Simulation summary

Calculations on Ag4Pt [R-3m, No. 166] with MACE-MPA-0 (machine-learned potential) (remark: without LO-TO splitting) yield a highest phonon wavenumber at q = 0 (without LO–TO splitting) of 149 cm-1.
Calculations on Cr5Si [P-3m1, No. 164] with MACE-MPA-0 (machine-learned potential) (remark: without LO-TO splitting) yield a highest phonon wavenumber at q = 0 (without LO–TO splitting) of 358 cm-1.
With r2SCAN, we obtain for Ag2HgSnSe3Te [Cm, No. 8] (remark: without LO-TO splitting) a highest phonon wavenumber at q = 0 (without LO–TO splitting) of 221 cm-1.
Experimentally, CO2 (alpha-CO2 (cubic), Pa-3) has a highest zone-centre phonon of 2344 cm⁻¹ (film, 65 K, infrared transmission spectroscopy). Calculations on CO2-III [Cmce] with r2SCAN+D3(BJ) (remark: without LO-TO splitting) yield a highest phonon wavenumber at q = 0 (without LO–TO splitting) of 2391 cm-1.
With PET-OMat-S+D3(BJ) (machine-learned potential), we obtain for Bi3SbSeTe5 [R3m, No. 160] (remark: without LO-TO splitting) a highest phonon wavenumber at q = 0 (without LO–TO splitting) of 169 cm-1.
With MACE-MPA-0 (machine-learned potential), we obtain for Ti5In4Si [P4/mmm, No. 123] (remark: without LO-TO splitting) a highest phonon wavenumber at q = 0 (without LO–TO splitting) of 323 cm-1.
Calculations on Sr4AsBr5 [C2/m, No. 12] with PET-MAD-S 1.6 (machine-learned potential) (remark: without LO-TO splitting) yield a highest phonon wavenumber at q = 0 (without LO–TO splitting) of 171 cm-1.
Experimentally, KO3Cl (P21/m) has a highest zone-centre phonon of 982 cm⁻¹ (Raman). Calculations on monoclinic KO3Cl [P21/m] with PBEsol (remark: without LO-TO splitting) yield a highest phonon wavenumber at q = 0 (without LO–TO splitting) of 936 cm-1.
With rVV10, we obtain for C10H4Cl5NO2S [P-1, No. 2] (-3% strain along [001], no Poisson relaxation) (remark: without LO-TO splitting) a highest phonon wavenumber at q = 0 (without LO–TO splitting) of 3129 cm-1.
With PBEsol, we obtain for Sc5Bi [Cmmm] (remark: without LO-TO splitting) a highest phonon wavenumber at q = 0 (without LO–TO splitting) of 216 cm-1.
With SevenNet-0 (machine-learned potential), we obtain for CsKPdSi2 [P-6m2, No. 187] (remark: without LO-TO splitting) a highest phonon wavenumber at q = 0 (without LO–TO splitting) of 631 cm-1.
With PBEsol, we obtain for FePd7 [Fm-3m, No. 225] (remark: without LO-TO splitting) a highest phonon wavenumber at q = 0 (without LO–TO splitting) of 246 cm-1.
With PET-OMat-S (machine-learned potential), we obtain for Nb3Cr5 [Im-3m, No. 229] (remark: without LO-TO splitting) a highest phonon wavenumber at q = 0 (without LO–TO splitting) of 295 cm-1.
With MACE-MPA-0 (machine-learned potential), we obtain for Mn3Zn11 [Immm] (remark: without LO-TO splitting) a highest phonon wavenumber at q = 0 (without LO–TO splitting) of 241 cm-1.
With HISS, we obtain for Rh2In2Sn [P-3m1, No. 164] (remark: without LO-TO splitting) a highest phonon wavenumber at q = 0 (without LO–TO splitting) of 202 cm-1.
Calculations on HfTaAl [P63/mmc, No. 194] with PET-OMAD-S (machine-learned potential) (remark: without LO-TO splitting) yield a highest phonon wavenumber at q = 0 (without LO–TO splitting) of 324 cm-1.